DFT results

Q: What does HSE06+D3(BJ) give for TiZrSeTe₃ (#1)?
A: The density of states within about 0.4 eV of the Fermi level is 0.204 states/eV per atom.

Task: estimate the HISS+SOC result for the ScAgTe₂ (001) surface (#113) (18.2 Å film).
Answer: ionization potential 5.45 eV

Task: estimate the PET-OMat-S (machine-learned potential) result for N substituting for P (site 4 of 8) in Ga₅Al₃P₈ (#8) (1 in 16).
Answer: substitution energy 0.73 eV

Q: What does rVV10 give for Ta substituting for Hf in HfTe₂ (hafnium ditelluride) (#186) (1 in 8) (remark: doubtful)?
A: The density of states within about 0.4 eV of the Fermi level is 0.314 states/eV per atom.

Q: What does HSE give for the cubic zinc peroxide (110) surface (8.6 Å film)?
A: The electron affinity is 3.24 eV.

Task: estimate the PET-OMAD-S (machine-learned potential) result for In substituting for Zn (site 3 of 7) in MgZn₇S₇Te (#1) (1 in 14).
Answer: substitution energy 1.15 eV

Q: What does r2SCAN+SOC give for S substituting for N (site 1 of 4) in InAl₂N₂As (#8) (1 in 12)?
A: The density of states within about 0.4 eV of the Fermi level is 0.077 states/eV per atom.

Task: estimate the GGA-PBEsol result for BaVF₆ (#166).
Answer: largest spin moment on one atom 0.815 μB

Q: What does LDA give for La26As13Te11Br2 (P1) (far pair) (remark: doubtful: it includes the strain energy of another functional's geometry)?
A: The interaction energy of the pair (negative for attraction) is 0.020 eV.

Q: What does HSE give for the neutral Si vacancy (10-fold site) in ZrNi₃Ge₂Si₂ (#6) (32-atom cell) (remark: doubtful: a label or description may not fit the structure that was computed)?
A: The density of states within about 0.4 eV of the Fermi level is 0.340 states/eV per atom.

Task: estimate the r²SCAN result for the (110) surface of Co3In2O8 (C2/m) (9.9 Å film).
Answer: computed band gap 0.00 eV

Task: estimate the r²SCAN result for Ti₂Pt₃Ni₃ (#47).
Answer: lattice constant a 3.712 Å, lattice constant b 3.795 Å and lattice constant c 7.553 Å

Task: estimate the r²SCAN result for ScPt₅Pd₂ (#12).
Answer: lattice constant a 5.582 Å, lattice constant b 5.581 Å and lattice constant c 8.407 Å

Q: What does rSCAN give for Hf₂NbB₆ (#191)?
A: The computed band gap is 0.00 eV.

Task: estimate the HSE result for a neutral Te antisite on the Pd site (site 1 of 5) in CrPd₁₄Te (#123) (32-atom cell) (remark: doubtful).
Answer: net spin moment of the cell 5.988 μB

Q: What does PET-OMat-S (machine-learned potential) give for BaSrCa6Se8 (Imm2)?
A: The bulk modulus is 44 GPa.

Task: estimate the rMS-RPBEl result for the neutral Sc vacancy (site 2 of 3) in Sc₅Sb₄Bi (#71) (30-atom cell, from the pure elements) (remark: doubtful: it includes the strain energy of another functional's geometry).
Answer: formation energy 3.71 eV

Task: estimate the r²SCAN result for Zr₃AlO (#63).
Answer: density of states within about 0.4 eV of the Fermi level 0.546 states/eV per atom

Task: estimate the r2SCAN+D3(BJ) result for a neutral Se antisite on the S site (site 7 of 7) in WMo₃S₇Se (#8) (24-atom cell).
Answer: mean outward shift of the defect site's first shell of neighbours 0.023 Å and largest shift of a host atom 0.033 Å

Q: What does GGA-PBEsol give for Pb substituting for Ga (next to 2 N) in Ga₃NAs₂ (#20) (1 in 12) (remark: doubtful: it relaxed to a cell whose proportions differ from the given one's by over 8%)?
A: The substitution energy is 1.88 eV.

Q: What does r2SCAN+D3(BJ) give for infinite-layer SrCuO2 (P4/mmm)?
A: The density of states within about 0.4 eV of the Fermi level is 0.178 states/eV per atom.

Task: estimate the GGA-PBEsol result for Au substituting for Si (site 2 of 4) in SiO₂ (silicon dioxide) (#1) (1 in 8).
Answer: onset of strong absorption (10 per μm) 3.189 eV, reflectance at 589 nm 7.647 %, refractive index at 589 nm 1.757, extinction coefficient at 589 nm 0.095, refractive index at 193 nm 1.711 and extinction coefficient at 193 nm 0.206

Task: estimate the mBEEF result for hexagonal tungsten mononitride (#187).
Answer: density of states within about 0.4 eV of the Fermi level 0.503 states/eV per atom

Experiment gives SrHfO3 (Pnma) a band gap of 6.1 eV (film, spectroscopic ellipsometry).
Q: What does evGW0@r2SCAN give for V substituting for Sr in SrHfO3 (Pnma) (1 in 8)?
A: The computed widest gap near the Fermi level is 3.287 eV and the computed gap between filled and empty levels is 3.287 eV.

Q: What does HSE give for the YLuS₃ (110) surface (#63) (14.3 Å film)?
A: The electron affinity is 4.23 eV.

Task: estimate the GGA-PBEsol result for the neutral Y vacancy in K₂YScTe₄ (#10) (32-atom cell) (remark: doubtful).
Answer: net spin moment of the cell 0.331 μB and largest spin moment on one atom 0.034 μB

Q: What does MS-B86bl give for Nb substituting for Cr in A15 Cr₃Ir (1 in 24)?
A: The density of states within about 0.4 eV of the Fermi level is 1.324 states/eV per atom.

Task: estimate the GGA-PBEsol result for Cd₄OSe₂S (#7).
Answer: hole mass (harmonic mean over directions) 0.164 m_e and energy of mixing from Cd4OS3 and Cd4OSe3 in the Pmn21 structure -0.231 meV/atom

Task: estimate the r²SCAN result for Fe₈Co (#139).
Answer: magnetic moment 2.56 μB/atom

Task: estimate the HSE12s+SOC result for the (0001) surface of Na3Bi (P-3c1) (14.4 Å film).
Answer: ionization potential 2.68 eV

Task: estimate the HSE result for a neutral Cu antisite on the In site in Pd₄Cu₃In₂ (#12) (36-atom cell, from the pure elements) (remark: doubtful: it includes the strain energy of another functional's geometry).
Answer: formation energy 1.30 eV

Task: estimate the SevenNet-0 (machine-learned potential) result for WCo₂Ni (#139).
Answer: shear modulus (Hill average) 70.75 GPa, Young's modulus (Hill average) 193.3 GPa, elastic constant C11 285.2 GPa, elastic constant C12 221.5 GPa, elastic constant C13 213.4 GPa and elastic constant C33 295.9 GPa